First-principles data

According to HSE06, MnO₆SeSr₂ (#87) (remark: not the ground state) has a mean atomic volume of 12 A^3/atom.
According to r2SCAN, LaSi₂Zn₂ (#123) has a phonon-limited basal-plane resistivity at 300 K of 17.22 μΩ·cm, a phonon contribution to the c-axis resistivity at 300 K of 16.41 μΩ·cm, a dimensionless electron–phonon coupling λel-ph of 0.426 and a mean free path of electrons at 300 K of 10.85 nm.
According to PET-OMat-S (machine-learned potential), AlNTi₂ MAX phase has a mean atomic volume of 13 A^3/atom.
According to r2SCAN, MgRb₂Se₄Sn (#82) has a direction-averaged hole mass mh (harmonic mean) of 0.832 m0.
At the RPA@r2SCAN level, VWCr2 (Fm-3m) shows an enthalpy of formation of 0.0 eV/atom.
Measurements on TeZn (zincblende, F-43m) find a formation enthalpy of -119.2 kJ/mol (298 K). At the SOGGA level, TeZn (#181) shows an enthalpy of formation of -0.2 eV/atom.
At the r2SCAN level, Cs2SrMgBi2 (P-4m2) shows an electron effective mass m* of 0.14 m0.
Experimentally, unstrained Ni3Al (cubic Cu3Au type (L1_2), Pm-3m) has an ordered moment of 0.075 μB (for Ni, magnetisation). According to AM05, γ′-Ni3Al (Pm-3m) (+1.6% biaxial strain in the (001) plane) has a N(E) within ~0.2 eV of EF of 0.988 states/eV per atom, an average Fermi velocity of 2.271 10⁵ m/s, a spin polarisation in the vicinity of the Fermi level of -32.54 %, a largest local magnetic moment (spin contribution) of 0.222 Bohr magnetons, an E(ε) − E(0) of 3.342 meV per atom and a direction-averaged in-plane stress σip (positive for tension) of 2.935 GPa.
In experiments on unstrained PtGe2 (Pnnm), the volume is 17.39 Å³/atom (diffraction). According to PBEsol, PtGe2 (Pnnm) (+2% biaxial strain in the (001) plane) has a mean atomic volume of 18 A^3/atom.
According to HSE06, ZrFeNiSi2 (I-4m2) has a bulk elastic modulus of 197 GPa.
At the PBEsol level, CaGeO (#129) (remark: without LO-TO splitting) shows a top zone-centre optical mode of 386 1/cm.
At the PBEsol level, As₂Cs₂Cu₃K (#166) shows a mean atomic volume of 28 A^3/atom.
According to TM, LiAg3I4 (I-42m) (+3% biaxial strain in the (001) plane) has a calculated direct band gap of 1.991 eV.
In experiments on CaF2 (Fm-3m), the density is 3.19 g/cm³ (298 K, Eu-activated). According to r2SCAN, CaF₂ (#136) has a mass per unit volume of 2.729 g cm⁻³, a mean nearest-neighbour distance of 2.246 angstrom, an a of 5.165 angstrom, a lattice parameter c of 3.561 angstrom and a shortest interatomic distance involving Ca of 2.246 angstrom.
According to PET-OMat-S (machine-learned potential), Pb₃Si₂Sn₃ (#156) (+0.5% isotropic strain within the (0001) plane) (remark: without LO-TO splitting) has a top zone-centre optical mode of 388 1/cm.
According to r2SCAN, ScIn2N3 (P-3m1) (-1.5% biaxial strain in the (0001) plane, other dimensions held) has a mean nearest-neighbour distance of 2.272 angstrom, a min. Sc–1NN distance of 2.242 angstrom and a longest Sc–X distance (X = first-shell neighbor) of 2.242 angstrom.
According to RPA@r2SCAN, WAl (Pm-3m) (remark: doubtful: it includes the strain energy of another functional's geometry) has a relative energy E_rel (reference: P4/nmm structure) of 445.9 meV per atom.
According to rVV10, ClSSrTl (#160) has a mean atomic volume of 31 A^3/atom.
According to PET-OMat-S (machine-learned potential), TiSi3C4 (P-4m2) has a mean atomic volume of 11 A^3/atom.
According to r2SCAN, Ca₂HfSb₄Zr (#10) has a mass per unit volume of 6.174 g cm⁻³, a mean nearest-neighbour distance of 2.990 angstrom, an a of 7.317 angstrom, a unit cell dimension b of 4.215 angstrom, a lattice parameter c of 7.692 angstrom and an interaxial angle β in the conventional cell of 108.4 deg.
According to PBEsol, ordered Ta₀.₅Nb₀.₅Co₅ (#12) has a mean atomic volume of 11 A^3/atom.
At the r2SCAN level, LaNi₂ScSn₂ (#164) shows a phonon-limited basal-plane resistivity at 300 K of 27.84 μΩ·cm, a phonon contribution to the c-axis resistivity at 300 K of 33.57 μΩ·cm, a dimensionless electron–phonon coupling λel-ph of 0.312 and a mean free path of electrons at 300 K of 7.077 nm.
At the r2SCAN level, Cd₃MgSSe₃ (#160) (+1% isotropic strain within the (0001) plane) shows a mean atomic volume of 28 A^3/atom.
According to vdW-DF-cx, Au₂IrMg₃ (#123) (remark: without LO-TO splitting) has a top zone-centre optical mode of 329 1/cm.